Calculated properties

crystal; space group; case; theory; remark; result; experimental value
4H-Ge; No. 194; point defect Ir_Ge (site 2 of 2), sublattice concentration 1/32; optB88-vdW; doubtful: it includes the strain energy of another functional's geometry; substitution energy 0.9 eV; -
Co2PdNi; P-6m2; -; PBEsol; -; "lattice constant a 2.562 Å; lattice constant c 8.214 Å; density 10.07 g/cm³; mean distance to the nearest neighbour 2.468 Å; shortest distance between two atoms 2.436 Å"; -
Mg₂B; No. 164; (112̄0)-oriented surface, film thickness 6.3 Å; HSE06; -; work function 3.7 eV; -
CoGaGe; No. 62; -; HISS; -; density of states within about 0.4 eV of the Fermi level 0.402 states/eV per atom; -
rock-salt PuSb; -; (001)-oriented surface, film thickness 15.3 Å; PBEsol; -; surface energy 0.8 J/m²; -
ScNbRuRh; No. 216; (110)-oriented surface, film thickness 8.9 Å; r2SCAN; -; surface energy 1.8 J/m²; -
YBiNb₂O₈; No. 82; -; HSE06; -; volume 13 Å³ per atom; -
HfPtGe; No. 62; neutral point defect Hf_Pt, 24-atom simulation cell; HSE06; -; theoretical gap between filled and empty levels 0.000 eV; -
Pd₉CuIn₂; No. 123; neutral point defect In_Pd (site 1 of 4), 24-atom simulation cell; PBEsol; -; density of states within about 0.4 eV of the Fermi level 0.753 states/eV per atom; -
Ti₂PtNiSi₂; No. 160; neutral point defect v_Si (4-fold site), 24-atom simulation cell, with respect to the elemental phases; LAK; doubtful: it includes the strain energy of another functional's geometry; defect formation energy 3.6 eV; -
TaMnGe; No. 189; (101̄0)-oriented surface, film thickness 11.1 Å; HSE06; -; "density of states within about 0.2 eV of the Fermi level 0.275 states/eV per atom; spin polarisation near the Fermi level 13.34 %; largest spin moment on one atom 3.833 μB"; -
Hf₃RhCu₂; No. 123; -; r2SCAN; -; "lattice constant a 3.271 Å; lattice constant c 9.461 Å; density 12.56 g/cm³; mean distance to the nearest neighbour 2.794 Å; shortest distance between two atoms 2.783 Å"; -
ScAs; No. 63; -; PBEsol; -; volume 20 Å³ per atom; ScAs (Fm-3m): volume = 20.39 Å³/atom (diffraction)
TaNbC₂; No. 141; (101)-oriented surface, film thickness 8.0 Å; r2SCAN; -; "mean distance to the nearest neighbour 2.076 Å; distance between the film's outermost nuclei 6.996 Å; shortest distance between two atoms 2.012 Å"; -
IrAsTe; No. 198; (001)-oriented surface, film thickness 6.2 Å; PET-OMAD-S (machine-learned potential); -; surface energy 1.1 J/m²; -
KCN6O2; P-1; -; r2SCAN0; -; "theoretical widest gap near the Fermi level 5.380 eV; theoretical gap between filled and empty levels 5.380 eV"; -